First-principles data

- orthorhombic MgNi2B2O6 (space group Pnnm): PBE+U unit-cell edge length a 4.536 angstrom, cell length b 5.429 angstrom, cell parameter along the c axis 8.387 angstrom
- tetragonal Re6SnGeC2 (space group P4/mmm): PET-OMat-S (machine-learned potential) (remark: without LO-TO splitting) highest optical phonon frequency at Γ 797 1/cm
- Au5Sn (space group R32): LDA unit-cell edge length a 5.054 angstrom, cell parameter along the c axis 14.34 angstrom, calculated density 17.34 g/cm^3, average nearest-neighbor distance 2.888 angstrom [lab value: a = 5.092, c = 14.333 Å (diffraction), density = 17.08 g/cm³ (ζ', hcp)]
- Hg2SbBr (space group R3m): PBE+D3(BJ) density of states within about 0.2 eV of the Fermi energy 0.165 states/eV per atom, average Fermi velocity 3.452 10⁵ m/s
- orthorhombic Sc3GaN4 (space group Cmmm): r²SCAN (remark: doubtful: it includes the strain energy of another functional's geometry) ΔE_f -1.66 eV/atom
- trigonal NbMoSSe3 (space group P3m1): PBE+D3(BJ) ΔE_f -0.85 eV/atom
- CaCdC2O6 (space group R-3): MACE-MPA-0 (machine-learned potential) ΔE_f -1.99 eV/atom
- hexagonal Eu6AgIn (space group P-6m2): PET-OMat-S (machine-learned potential) lowest q = 0 optical phonon frequency ν_opt (minus sign if imaginary) -32.45 1/cm
- tetragonal Cu2MnTiTe4 (space group I-42m), under 4 GPa pressure: PBEsol net magnetic moment μ 0.62 μB per atom
- hexagonal In3Br2I (space group P-6m2): PBEsol conduction-band effective mass 0.15 mₑ
- rhombohedral NaBiZr2O6 (space group R3): MACE-MPA-0 (machine-learned potential) (remark: without LO-TO splitting) highest optical phonon frequency at Γ 735 1/cm
- tetragonal SrBaTi2O6 (space group P4/mmm): r²SCAN conduction-band effective mass 0.61 mₑ
- cubic perovskite sodium magnesium fluoride: r2SCAN+rVV10 atomic volume 11.6 Å³/atom [lab value: NaMgF3 (Pnma): volume = 11.23 Å³/atom (225 K, diffraction)]
- hexagonal GaB5N6 (space group P-62m), -2.4% (11-20) biaxial strain: r2SCAN+D3(BJ) calculated lowest direct bandgap 4.492 eV
- orthorhombic CaSrRu2O6 (space group Amm2): PBEsol density of states within about 0.2 eV of the Fermi energy 0.681 states/eV per atom, spin polarisation near the Fermi level 0.38 %, largest single-site spin moment (m_max) 0.044 μB
- Na2MgZnAs2 (space group P-4m2), +2% biaxial strain in the (001) plane: LDA E_strain 4.529 meV per atom, direction-averaged in-plane stress σ_ip (positive for tension) 1.740 GPa